BST50 (BaSrTi2O6) (Fm-3m), (001) in-plane biaxial strain of +1.5%
functional: LDA
V/N: 12 Å^3/atom

HfSiO4 (P21/c)
functional: vdW-DF-cx
V/N: 10 Å^3/atom
expt.: HfSiO4 (I41/amd): volume 10.73 Å³/atom (diffraction)

Pb2ZrNbO6 (P4mm)
functional: PBEsol
V/N: 14 Å^3/atom

Mg7SeTe6 (R-3m)
functional: PBE
V/N: 26 Å^3/atom

hafnium silicon selenide (HfSiSe) (P4/nmm)
functional: PET-MAD-S 1.6+D3(BJ) (machine-learned potential)
V/N: 18 Å^3/atom
expt.: volume 18.27 Å³/atom (diffraction)

rock-salt zirconium mononitride, (001) in-plane biaxial strain of +1.5%
functional: r2SCAN
V/N: 12 Å^3/atom
expt.: unstrained ZrN (Fm-3m): volume 11.99 Å³/atom (diffraction)

CoIn3 (P42/mnm)
functional: LDA
V/N: 19 Å^3/atom
expt.: volume 20.68 Å³/atom (diffraction)

LiCH3S3 (Pna2_1)
functional: r2SCAN+D3(BJ)
V/N: 18 Å^3/atom

MoOS (F-43m)
functional: CHGNet 0.3.0 (machine-learned potential)
V/N: 14 Å^3/atom

Al2NP (R3m), (0001) in-plane biaxial strain of +3%
functional: MACE-MPA-0 (machine-learned potential)
V/N: 16 Å^3/atom

Y3C2I (P-3m1)
functional: PBE
V/N: 21 Å^3/atom

HfZrSnO6 (P3m1)
functional: PBE
V/N: 11 Å^3/atom

Mg2Zn2S3Se (P3m1), (10-10) in-plane biaxial strain of +0.8%
functional: BLYP+D3
V/N: 23 Å^3/atom

LaPd2 (P6/mmm), (0001) in-plane biaxial strain of -2%
functional: PBE
V/N: 22 Å^3/atom

Sn5SiGe6 (P3m1)
functional: PBEsol
V/N: 27 Å^3/atom

Nb4N (Pm-3m)
functional: SevenNet-0 (machine-learned potential)
V/N: 16 Å^3/atom

CdZnO2 (P3m1)
functional: PBE+U
V/N: 14 Å^3/atom

cubic strontium fluoride (Fm-3m), external pressure of 4 GPa
functional: PBE
V/N: 16 Å^3/atom
expt.: SrF2 (Fm-3m) at ambient pressure: volume 15.54 Å³/atom (diffraction)

rock-salt gadolinium phosphide
functional: SevenNet-0 (machine-learned potential)
V/N: 23 Å^3/atom

Ga3Sb2As (I-4m2)
functional: SevenNet-l3i5 (machine-learned potential)
V/N: 27 Å^3/atom

Sr2TiRuO6 (P4/mmm), (001) in-plane biaxial strain of +3%
functional: PET-OMat-S (machine-learned potential)
V/N: 13 Å^3/atom

Y2Sc4InN7 (R3m), +2% biaxial strain in the (11-20) plane
functional: PBE
V/N: 13 Å^3/atom

Hf3TiO8 (P-4m2)
functional: SevenNet-l3i5 (machine-learned potential)
V/N: 11 Å^3/atom

B6N5P (Cm)
functional: rev-vdW-DF2
V/N: 11 Å^3/atom